Computed values

Compound & Symmetry & Case & Theory & Remark & Result & experiment \\
\hline
brannerite cadmium metavanadate & - & +3% (010) biaxial strain & r2SCAN+rVV10 & - & directionally averaged hole effective mass (harmonic mean) 1.291 mₑ & - \\
K2Fe2As2O9 & P-1 & - & PBE+U & - & magnetic moment per atom 0.0 μB/atom & - \\
NbAg$_{3}$S$_{4}$ & P$\bar{4}$3m, no. 215 & - & GGA-PBEsol & - & directionally averaged hole effective mass (harmonic mean) 0.708 mₑ; G$_{H}$ 14.64 GPa; isotropic Young's modulus in the Voigt–Reuss–Hill (VRH) scheme 37.74 GPa; elastic constant C$_{11}$ 66.32 GPa; elastic constant C$_{12}$ 11.54 GPa & - \\
W5Mo2 & Fmmm & +3.6% uniaxial strain along [010] & LDA (VWN) & - & calculated band-gap energy 0.0 eV & - \\
BaNaAgSnSe4 & C2 & at 2 GPa & r²SCAN & - & m$_{e}$* 0.27 mₑ & - \\
Pb6S5Se & P-6m2 & - & GGA-PBEsol & - & volumetric mass density 6.433 g cm⁻³; mean nearest-neighbour distance 2.888 Å; unit-cell parameter a 5.002 Å; lattice constant c 17.66 Å; average of the 4 shortest interatomic distances from the Pb site 2.897 Å & - \\
barium zirconium trisulfide & P6$_{3}$/mmc, no. 194 & - & GGA-PBEsol & - & volume 25 A^3/atom & - \\
MnCaN$_{2}$ & P6$_{3}$/mmc, no. 194 & FM spin arrangement & GGA-PBE & - & unit-cell parameter a 3.082 Å; lattice constant c 10.62 Å; volumetric mass density 4.676 g cm⁻³; mean nearest-neighbour distance 2.147 Å & - \\
MoTaO$_{4}$ & - & sheet, biaxial in-plane strain ε = +1.5% & r²SCAN & - & DOS within ~0.2 eV of E$_{F}$ 0.266 states/eV per atom & - \\
Cd2Mg2S3Se & Pmm2 & - & PET-MAD-S 1.6+D3(BJ) (machine-learned potential) & - & bulk modulus B 58 GPa & - \\
moschelite (dimercury diiodide) & I4/mmm, no. 139 & at 3 gigapascals & GLLB-SC & - & directionally averaged hole effective mass (harmonic mean) 0.376 mₑ & - \\
trigonal tellurium & - & - & MACE-MPA-0+D3(BJ) (machine-learned potential) & doubtful: it relaxed to a cell whose proportions differ from the given one's by over 8% & volume 31 A^3/atom & volume 33.99 Å³/atom (diffraction) \\
Al$_{5}$InSb$_{6}$ & Cm, no. 8 & - & LDA & - & calculated band-gap energy 0.6 eV & - \\
HfGeTi$_{2}$O$_{8}$ & P2, no. 3 & - & CHGNet 0.3.0+D3(BJ) (machine-learned potential) & - & volume 12 A^3/atom & - \\
Ba3FeVO7 & I4mm & - & PBE+U & - & E$_{form}$ -2.7 eV/atom & - \\
ordered Cd$_{0.5}$Zn$_{0.5}$S & P3m1, no. 156 & - & GGA-PBEsol & - & E$_{form}$ -0.7 eV/atom & - \\